First-principles data

At the DFT (PBE) level, Cl6LiPb2Rb (P4/mmm, tetragonal) (at 3 GPa) shows a lattice constant a of 5.432 Å, a lattice constant c of 11.04 Å, a density of 3.670 g/cm³, a mean distance to the nearest neighbour of 2.928 Å and a mean distance from the Rb site to its 12 nearest neighbours of 4.078 Å.
According to PW91, Ba2O6PbTi (P4/mmm, tetragonal) has a mean electron effective mass of 0.29 m_e.
According to DFT (PBE), cubic CdS (F-43m, cubic) (+2% uniaxial strain along [111]) has an energy relative to the unstrained cell of 2.053 meV/atom and a uniaxial stress, positive in tension of 1.384 GPa.
According to PET-OMat-S (machine-learned potential), WVO4 (P21/c) has a bulk modulus of 205 GPa.
According to PET-OMat-S+D3(BJ) (machine-learned potential), GaIn3S2Se2 (P3m1, trigonal) (-3% biaxial strain in the (0001) plane) has a volume of 26 Å³/atom.
Experimentally, unstrained CuInO2 (3-layer polytype, R-3m) has a highest zone-centre phonon of 678 cm⁻¹ (powder, Raman). According to PET-OMAD-S (machine-learned potential), 2H-CuInO2 (P6_3/mmc, hexagonal) (-1% biaxial strain in the (0001) plane) (remark: without LO-TO splitting) has a highest zone-center phonon frequency of 707 cm-1.
According to DFT (PBEsol), Hg2STe (P4/mmm, tetragonal) (at 3 GPa) has a volume of 23 Å³/atom.
According to MACE-MPA-0 (machine-learned potential), NiW2 (Fm-3m, cubic) (remark: doubtful: the cell is unstable against strain in DFT) has an elastic constant C11 of 242.9 GPa, an elastic constant C12 of 233.9 GPa and an elastic constant C44 of -49.30 GPa.
At the SevenNet-l3i5 (machine-learned potential) level, AlGaO3 (R3c) shows a formation energy of -2.4 eV/atom.
According to DFT (r2SCAN), Ba3MnMo2O9 (P6_3/mmc, hexagonal) has a net magnetic moment of 0.3 μB/atom.
Measurements on Ni2B (I4/mcm) find a volume of 8.82 Å³/atom (diffraction). At the PET-OMat-S (machine-learned potential) level, Ni2B (I4/mcm) shows a volume of 9 Å³/atom.
According to DFT (LDA), a two-dimensional structure of MgS3Si (remark: doubtful) has a work function of 4.9 eV.
According to SCAN, Mo2SSe3 (P-6m2) (-1.5% biaxial strain in the (0001) plane, other dimensions held) has a hole mass (harmonic mean over directions) of 1.214 m_e.
According to DFT (PBE), a two-dimensional structure of MoS2 has a mean in-plane Young's modulus of the sheet of 124.1 N/m.
In experiments on InN (P63mc), the volume is 15.39 Å³/atom (diffraction). At the GFN1-xTB (tight binding) level, InN (F-43m, cubic) shows a volume of 17 Å³/atom.
According to DFT (PBE), Ca5CdO6 (Cm, monoclinic) (remark: doubtful: it includes the strain energy of another functional's geometry) has a formation energy of -2.6 eV/atom.
According to DFT (r2SCAN), CuGaSSe (P3m1, trigonal) has a volume of 21 Å³/atom.
At the DFT (PBE) level, InNO3 (R3m) shows a transverse speed of sound in a polycrystal of 1.128 km/s and an elastic Debye temperature of 145.0 K.
At the mBJ level, NaS2Sb (R-3m, rhombohedral) shows a mean electron effective mass of 0.34 m_e.
At the DFT (PBEsol) level, MgZnSSe (P3m1) shows an elastic constant C33 of 98.44 GPa, an elastic constant C44 of 16.82 GPa, a Poisson's ratio (Hill average) of 0.347, a longitudinal speed of sound in a polycrystal of 4.903 km/s, a transverse speed of sound in a polycrystal of 2.375 km/s and an elastic Debye temperature of 281.3 K.
In experiments on S3Sb4Se3 (alloy, Pnma), the band gap is 1.33 eV (nanostructure, optical absorption). According to PBE+D3(BJ), S3Sb4Se3 (Pm, monoclinic) (-0.5% uniaxial strain along [010]) has a computed smallest direct gap of 0.939 eV.
According to DFT (r2SCAN), Al4S3Se (P-3m1, trigonal) (P-3m1 order with 17% unlike pairs) (remark: doubtful: it includes the strain energy of another functional's geometry) has a formation energy of -1.0 eV/atom.
According to WC, a two-dimensional structure of GeS4Sn (+1% uniaxial strain in its plane, at right angles to a shortest lattice vector) has an ionization energy of 6.9 eV.
According to PET-OMAD-S (machine-learned potential), PbSn (R-3m, rhombohedral) (started as R3m) (remark: doubtful: it relaxed to a cell whose proportions differ from the given one's by over 8%) has an energy relative to the P4/mmm structure of 0.80 meV/atom.
In the lab, Al0.5Ga0.5N (alloy, P63mc) shows an electronic permittivity of 4.4 (film, in the basal plane, infrared ellipsometry). According to DFT (LDA), GaAlN2 (P3m1) (-0.75% uniaxial strain along [11-20]) has a lowest optical phonon at the zone centre (negative if imaginary) of 182.4 cm⁻¹, a mean electronic relative permittivity of 4.996 and a long-wavelength refractive index (mean over directions) of 2.235.
According to DFT (PBE), Fe2SSe (P2_1/m, monoclinic) (-2% uniaxial strain along [100]) has a lattice constant a of 5.921 Å, a lattice constant b of 3.297 Å, a lattice constant c of 6.648 Å, a density of 6.051 g/cm³, a mean distance to the nearest neighbour of 2.333 Å and a shortest distance from Fe to its first shell of neighbours of 2.263 Å.
According to PBE+D3(BJ), S7SeW4 (R3m, rhombohedral) has a static dielectric constant of 12.
According to DFT (PBE), CsOs2S6 (Fd-3m, cubic) has a lattice constant a of 12.16 Å, a density of 5.210 g/cm³ and a mean distance to the nearest neighbour of 2.487 Å.
At the DFT (r2SCAN) level, NbOS (Cmmm, orthorhombic) (at 8 GPa) shows a density of states within about 0.2 eV of the Fermi level of 0.455 states/eV per atom.
According to MACE-MPA-0 (machine-learned potential), MgCdSSe (P3m1) has a formation energy of -1.0 eV/atom.
According to PBE0@PBE, GeN2OSi (Cc, monoclinic) (-3% biaxial strain in the (001) plane) has a computed band gap of 6.1 eV.
According to PET-OMat-S (machine-learned potential), L12 Fe3Ni has a shear modulus (Hill average) of 67.61 GPa, a Young's modulus (Hill average) of 167.5 GPa, an elastic constant C11 of 132.1 GPa, an elastic constant C12 of 94.21 GPa, an elastic constant C44 of 146.6 GPa and a Poisson's ratio (Hill average) of 0.239.